First-principles data

K3Li3Bi2 in P-6m2 by PBEsol → atomic volume 33.4 Å3/atom
CaF2 in Fm-3m by PBE → atomic volume 14.1 Å3/atom [experimental value: volume 13.50 Å³/atom (100 K, diffraction)]
ZrO2 in Pbcn by PBEsol → atomic volume 12.2 Å3/atom [experimental value: ZrO2 (P21/c): volume 11.88 Å³/atom (diffraction)]
Hf4ZrW3C8 in Cm, -1.2% biaxial strain in the (001) plane by SevenNet-0 (machine-learned potential) → atomic volume 11.7 Å3/atom
Sr2TiSnO6 in P4/mmm, at 8 GPa by PET-OMAD-S (machine-learned potential) → atomic volume 12.1 Å3/atom
AuPd3Sn4 in C2/m by PBE → atomic volume 21.8 Å3/atom
Hf2ZrNbN4 in P2/m, +2.4% (001) biaxial strain by SevenNet-0 (machine-learned potential) → atomic volume 11.9 Å3/atom
Sc3In2Ga3 in P-6m2 by PBE → atomic volume 21.6 Å3/atom
Li2SbNbS6 in R-3 by PBE → atomic volume 20.7 Å3/atom
L12 Ni3Fe in Pm-3m by PET-OMat-S (machine-learned potential) → atomic volume 11.0 Å3/atom [experimental value: volume 11.14 Å³/atom (diffraction)]
TaNbN2 in Pmm2 by PBE → atomic volume 10.9 Å3/atom
PbCdS2 in P4/mmm, at a pressure of 1.5 GPa by MACE-MPA-0 (machine-learned potential) → atomic volume 23.4 Å3/atom
La4BiSb3 in Pm-3m by r2SCAN → atomic volume 35.7 Å3/atom
cubic Sr2NiMoO6, -1% (001) biaxial strain by PBEsol → atomic volume 11.8 Å3/atom [experimental value: unstrained Sr2NiMoO6 (I4/m): volume 12.16 Å³/atom (diffraction)]
HfTi3N2 in Pmn2_1, +2.4% (001) biaxial strain by PET-OMAD-S (machine-learned potential) → atomic volume 13.1 Å3/atom
Gd2Ru4In17 in I-42m by PBE+U → atomic volume 24.4 Å3/atom
RbNb2O5 in Cmmm, -2.25% (001) biaxial strain by rev-vdW-DF2 → atomic volume 12.4 Å3/atom
ScTi3C4 in Cmmm, +1.5% (010) biaxial strain by GFN1-xTB (tight binding) → atomic volume 10.2 Å3/atom
Sn3GeO8 in Cmmm by PBE → atomic volume 11.9 Å3/atom
Mg3Zn5O8 in Pm, +2% (001) biaxial strain by PBE → atomic volume 13.0 Å3/atom
rhombohedral BiFeO3, +2.4% (0001) biaxial strain by PBEsol → atomic volume 12.5 Å3/atom [experimental value: unstrained BiFeO3 (R3c): volume 12.47 Å³/atom (295 K, diffraction)]
In2GeSiO7 in Cm, -0.75% biaxial strain in the (100) plane by r2SCAN → atomic volume 12.4 Å3/atom
W2MoCrN4 in P3m1, -1% biaxial strain in the (10-10) plane by PBE (remark: doubtful) → atomic volume 9.6 Å3/atom
HgSnSeTe in P4/mmm by PET-OMat-S (machine-learned potential) → atomic volume 28.7 Å3/atom
ScAlO3 in R32, +1% uniaxial strain along [0001] by PET-OMAD-S (machine-learned potential) → atomic volume 10.1 Å3/atom [experimental value: unstrained ScAlO3 (Pnma): volume 9.30 Å³/atom (diffraction)]
WSe3 in P4/nmm by LDA (remark: doubtful: it relaxed to a cell whose proportions differ from the given one's by over 8%) → atomic volume 31.3 Å3/atom
Hg3ZnSe2TeS in Pm by WC → atomic volume 27.7 Å3/atom
K5NaTe3 in P-62m by SevenNet-0 (machine-learned potential) → atomic volume 43.7 Å3/atom
CsLiCdF4 in P4/mmm by PET-OMat-S (machine-learned potential) → atomic volume 21.1 Å3/atom
ScAl2B3N6 in P-6m2 by rVV10 → atomic volume 13.0 Å3/atom
CsCl-type MnHg in Pm-3m by PBEsol → atomic volume 16.9 Å3/atom [experimental value: volume 18.21 Å³/atom (diffraction)]
Li5AgCl6 in P-3m1, -4.5% uniaxial strain along [1-100] by PET-MAD-S 1.6 (machine-learned potential) → atomic volume 17.2 Å3/atom